With PET-OMat-S (machine-learned potential), we obtain for the platinum copper telluride PtCuTe2 (P4/mmm, tetragonal) (remark: without LO-TO splitting) a highest phonon wavenumber at q = 0 (without LO–TO splitting) of 143 cm^-1.

Calculations on orthorhombic silicon diselenide (+1.5% (100) biaxial strain) with PET-OMat-S+D3(BJ) (machine-learned potential) (remark: without LO-TO splitting) yield a highest phonon wavenumber at q = 0 (without LO–TO splitting) of 483 cm^-1. In the lab, unstrained SiSe2 (bulk chain structure of edge-sharing tetrahedra, Ibam) shows a highest zone-centre phonon of 515 cm⁻¹ (Raman).